When Ca3AlGa2Si2NbO14 (space group C2) (+0.5% uniaxial strain along [100]) is calculated with PET-MAD-S 1.6 (machine-learned potential), the volume is 12 Å³ per atom.

Experiment gives unstrained Rh (Fm-3m) a resistivity of 4.51 μΩ cm (293 K, cold worked). When rhodium (space group P63/mmc) (-2% biaxial strain parallel to (0001)) is calculated with r2SCAN, the phonon-limited resistivity at 300 K is 7 μΩ cm.

When Lu2C3N6 (space group C2/m) (in the unit cell of Y2C3N6) is calculated with SCAN, the computed band gap is 2.8 eV.

When Pt2CuLi (space group Pmmm) is calculated with HSE06, the lowest optical phonon at the zone centre (negative if imaginary) is 45.40 cm⁻¹.

We ran ωB97X on BaLaNO (space group R3m) (+1.5% biaxial strain parallel to (10-10)) and found that its computed band gap is 6.7 eV.

When KAuP2 (space group Cm) is calculated with PBEsol, the shear modulus (Hill average) is 13.29 GPa, the Young's modulus (Hill average) is 35.06 GPa, the Poisson's ratio (Hill average) is 0.320, the longitudinal speed of sound in a polycrystal is 3.224 km/s and the transverse speed of sound in a polycrystal is 1.660 km/s.

We ran r2SCAN on W3Mo (space group R-3m) and found that its density is 16.97 g/cm³, its mean distance to the nearest neighbour is 2.740 Å, its lattice constant a is 4.474 Å, its lattice constant c is 10.96 Å and its mean distance from the Mo site to its 8 nearest neighbours is 2.740 Å.

We ran r2SCAN on BeZn3Te4 (space group P-43m) (-0.75% biaxial strain in the (111) plane) and found that its computed band gap is 2.2 eV.

When HfTiPd2W2 (space group Imm2) is calculated with PBEsol (remark: without LO-TO splitting), the highest zone-center phonon is 298 cm⁻¹.

We ran PBEsol on Ag2SnH6 (space group P-3m1) and found that its lowest optical phonon at the zone centre (negative if imaginary) is -308.6 cm⁻¹.

We ran PBEsol on ordered MgS0.2Te0.8 (space group I-4m2) and found that its lowest optical phonon at the zone centre (negative if imaginary) is 37.47 cm⁻¹, its mean electronic relative permittivity is 5.467, its mean lattice thermal conductivity at 300 K is 5.343 W/(m K), its lattice thermal conductivity across the c axis at 300 K is 6.143 W/(m K), its mean lattice thermal conductivity at 300 K with a single isotope of each element is 5.484 W/(m K) and its long-wavelength refractive index (mean over directions) is 2.338.

When InBiO4 (space group P2/c) (+1.5% biaxial strain in the (001) plane) is calculated with r2SCAN, the lattice constant a is 5.021 Å, the lattice constant b is 5.964 Å, the lattice constant c is 5.323 Å, the density is 8.083 g/cm³, the mean distance to the nearest neighbour is 2.094 Å and the shortest distance from Bi to its first shell of neighbours is 2.057 Å.

When ordered Ga0.5Al0.5N (space group R-3m) (pressurized to 6 GPa) is calculated with CAM-B3LYP, the computed smallest direct gap is 7.554 eV.

We ran HSE06 on Mo2RuNi (space group Pmm2) and found that its formation energy is 0.1 eV per atom.

When CaZn2PI3 (space group Pm) is calculated with r2SCAN, the density is 4.072 g/cm³, the mean distance to the nearest neighbour is 2.575 Å, the lattice constant a is 7.539 Å, the lattice constant b is 4.189 Å, the lattice constant c is 7.542 Å and the β of the conventional cell is 94.11 °.

Experimentally, unstrained BiVO4 (I41/amd) has a volume of 14.63 Å³/atom (diffraction). We ran r2SCAN on tetragonal zircon BiVO4 (space group I41/amd) (+1.6% uniaxial strain along [100]) and found that its volume is 14 Å³ per atom.